Formula & Symmetry & System & experiment & Theory & Result \\
\hline
HfO2 & Pca21 & - & HfO2 (monoclinic, P21/c): band gap = 5.31 eV (powder, 300 K, diffuse reflectance) & HSE06@PBE & calculated bandgap 6.19 eV \\
TaSiC2 & P3m1 & neutral Si-on-Ta antisite (site 3 of 3), 36-atom cell, from the pure elements & - & MACE-MPA-0 (machine-learned potential) & formation energy E$_{f}$ 0.48 eV \\
BiSbTe$_{3}$ & Cm, #8 & two-dimensional structure, 1L & - & SevenNet-0+D3(BJ) (machine-learned potential) & heat of formation -0.11 eV per atom \\
indium gallium selenide (InGaSe$_{2}$) & P6$_{3}$mc, #186 & - & - & PET-MAD-S 1.6+D3(BJ) (machine-learned potential) & modulus of rigidity (Hill average) 16.86 GPa; Young's modulus (Voigt–Reuss–Hill average) 42.63 GPa; C11 79.81 GPa; C12 23.52 GPa; C13 10.94 GPa; C33 40.10 GPa \\